First-principles data

the (1 1 1) AcH2 surface (Fm-3m) (6.7 Å slab) was studied in r2SCAN, where its distance between the film's outermost nuclei equals 5.140 Å and its shortest distance between two atoms equals 2.457 Å. Within r2SCAN, the (10-10) 4H-ZnSe surface (P6_3mc) (6.9 Å slab) is found to have an ionization potential of 5.89 eV. Experimentally, ZnSe (F-43m) has an ionisation energy of 6.7 eV (sum of band gap and electron affinity). Within revPBE, the (1 0 0) β-AlGaO3 surface (10.4 Å slab) is found to have an electron affinity of 4.22 eV. Within PBE, a neutral Ga-on-Sb antisite (site 5 of 5) in InGa4Sb5 (Cm) (30-atom cell) is found to have a calculated gap between filled and empty levels of 0.000 eV. Within LDA, a neutral Fe-on-Si antisite in Fe3Si (Fm-3m) (32-atom cell, Fe-rich) is found to have a defect formation energy of 0.15 eV. Within r2SCAN, a Hg atom occupying an In lattice site in ordered InSb0.75As0.25 (P-43m) (substituted fraction x = 1/16) is found to have a substitution energy of 1.00 eV. Within PBEsol+D3(BJ), the (1 1 0) half-Heusler LiCdAs surface (F-43m) (8.9 Å slab) is found to have an ionization potential of 4.25 eV. the (1 1 1) antifluorite Mg2Sn surface (3.9 Å slab) was studied in PBEsol+D3(BJ) (remark: doubtful: it includes the strain energy of another functional's geometry), where its surface energy equals 0.78 J/m². AlNbO4 (Pnc2) was studied in r2SCAN, where its calculated band gap equals 3.56 eV. FeAl (Pm-3m) was studied in PBEsol, where its density of states within about 0.2 eV of the Fermi level equals 1.116 states/eV per atom, its mean Fermi velocity equals 3.069 10⁵ m/s, its spin polarisation near the Fermi level equals -75.22 % and its largest spin moment on one atom equals 0.757 μB. Experimentally, it has an ordered moment of 0 μB (for Fe). An As atom occupying an O lattice site in Ag2O (P4_2/nnm) (-1.6% (001) epitaxial strain, dopant fraction 1/8) was studied in PBE, where its calculated gap between filled and empty levels equals 0.000 eV. A Ti atom occupying an Y lattice site in LaYAl2O6 (R32) (substituted fraction x = 1/4) was studied in MACE-MPA-0 (machine-learned potential), where its substitution energy equals 3.58 eV. Within PBEsol, a Si atom occupying a Sb lattice site (next to 1 Ga and 3 In) in In2GaAsSb2 (P3m1) (substituted fraction x = 1/12) is found to have a lattice constant a of 4.396 Å, a lattice constant c of 21.50 Å, a mean distance from the doped site to its 4 nearest neighbours of 2.510 Å and a change in volume per atom of -1.629 %. IrCu (P-6m2) was studied in MACE-MPA-0 (machine-learned potential), where its shear modulus (Hill average) equals 91.86 GPa, its Young's modulus (Hill average) equals 244.9 GPa, its elastic constant C11 equals 443.7 GPa, its elastic constant C12 equals 234.4 GPa, its elastic constant C13 equals 137.9 GPa and its elastic constant C33 equals 340.3 GPa. Within r2SCAN, the (0 0 1) rutile-type MoO2 surface (5.4 Å slab) is found to have a work function of 3.96 eV. As measured, MoO2 (monoclinic distorted rutile, P21/c) has a work function of 5.15 eV (VLEED). Within WC, the (1 0 0) KNi2Se2 surface (I4/mmm) (5.8 Å slab) is found to have a work function of 3.58 eV. Within SevenNet-l3i5+D3(BJ) (machine-learned potential), Co4SiGe3 (R3) is found to have a shear modulus (Hill average) of 68.55 GPa, a Young's modulus (Hill average) of 184.3 GPa, a highest zone-centre vibration of the computed cell of 379.5 cm⁻¹, an energy of mixing from CoSi and CoGe in the P213 structure of 8.686 meV/atom, a Poisson's ratio (Hill average) of 0.344 and a longitudinal speed of sound in a polycrystal of 5.801 km/s. A Ga atom occupying a Be lattice site (site 1 of 3) in HgBe3S4 (Cm) (x_Ga = 8.33%) was studied in PBE, where its lattice constant a equals 13.79 Å, its lattice constant b equals 3.619 Å, its lattice constant c equals 6.347 Å, its mean distance from the doped site to its 4 nearest neighbours equals 2.452 Å and its change in volume per atom equals 3.054 %. Within r2SCAN, the (1 1 0) chalcopyrite MgSiAs2 surface (8.4 Å slab) is found to have an ionization potential of 5.41 eV. A neutral Cu vacancy (site 2 of 2) in ordered CuIn0.5Al0.5Se2 (I-4) (cell size N_atoms = 32) was studied in PBE, where its mean outward shift of the defect site's first shell of neighbours equals -0.090 Å and its largest shift of a host atom equals 0.093 Å. Within PBE, the (1 0 0) perovskite YTiO3 surface (5.7 Å slab) is found to have an electron affinity of 3.05 eV. the (1 0 0) AuSn2Sb2 surface (Aea2) (6.6 Å slab) was studied in PBE, where its work function equals 4.09 eV. the (10-10) stage-1 LiC6 surface (7.5 Å slab) was studied in PBEsol, where its density of states within about 0.2 eV of the Fermi level equals 0.319 states/eV per atom. Within SevenNet-l3i5 (machine-learned potential), W3Si2Ge4 (Fmm2) is found to have an energy of formation of -0.08 eV per atom.